Computed values

In the lab, SnSe2 (1T layered hexagonal (trigonal), P-3m1) shows a band gap of 1.0 eV (optical absorption).
Q: What does PBEsol+D3 give for 4H-SnSe2 in P63mc (remark: doubtful: the gap is so narrow that the bands may be crossed or inverted)?
A: The calculated band gap is 0.10 eV.

Task: estimate the SCAN result for Ti3PtSi4 in Pm (under uniaxial strain of -4.5% in the [001] direction).
Answer: calculated band gap 0.00 eV

Q: What does GLLB-SC give for Ge2P2Te5 in P-3m1?
A: The calculated band gap is 0.40 eV.

Task: estimate the PBEsol result for Mg2CrMoO8 in Amm2.
Answer: calculated band gap 2.58 eV

Q: What does PBE0 give for K5Sr2P3 in Fmmm?
A: The calculated band gap is 1.67 eV.

Task: estimate the GW (G0W0@PBE) result for Al2AsSb in P3m1.
Answer: calculated band gap 0.96 eV

As measured, ZrO2 (Fm-3m) has a band gap of 5.8 eV (cubic fluorite, indirect).
Task: estimate the r2SCAN+rVV10 result for cubic zirconium dioxide in Fm-3m.
Answer: calculated band gap 3.88 eV

Task: estimate the rev-vdW-DF2 result for a sheet of Ge4SSeTe2 (+3% biaxial strain in its plane).
Answer: calculated band gap 0.78 eV

Task: estimate the LDA result for Al4Se3S in Cm.
Answer: calculated band gap 1.08 eV

Experiment gives unstrained HfO2 (phase not stated) a band gap of 5.68 eV.
Q: What does HSE06 give for HfO2 in I41/amd (on the lattice of TiO2)?
A: The calculated band gap is 6.19 eV.

Q: What does GLLB-SC give for GeSi2N4 in Pm (at 10 GPa)?
A: The calculated band gap is 6.29 eV.

Q: What does HSE06@PBE give for Ge3Si3N8 in Pm (under uniaxial strain of -1% in the [001] direction)?
A: The calculated band gap is 4.67 eV.